Simulation summary

Crystal  Symmetry  Theory  Bulk modulus [GPa]  observed
Ag$_2$SrP$_4$  I4/mmm  PET-MAD-S 1.6 (machine-learned potential)  61  -
ZnPt$_7$  Fm$\bar{3}$m  DFT-HSE06  256  -
ZrGeO$_4$  Cmmm  SevenNet-l3i5 (machine-learned potential)  204  ZrGeO4 (I41/a): bulk modulus 238 GPa (high-pressure angle-dispersive powder X-ray diffraction)
ordered HgS$_{0.4}$Te$_{0.6}$  I$\bar{4}$m2  DFT-PBEsol  48  -
Pd$_2$SrAs$_2$  I4/mmm  DFT-r2SCAN  89  -
ScZnSe$_2$  P4/mmm  PET-OMat-S (machine-learned potential)  67  -
Au$_2$K$_3$Br  P4/mmm  DFT-PBEsol  18  -
K$_6$B$_2$As$_3$P  P1  DFT-PBEsol  19  -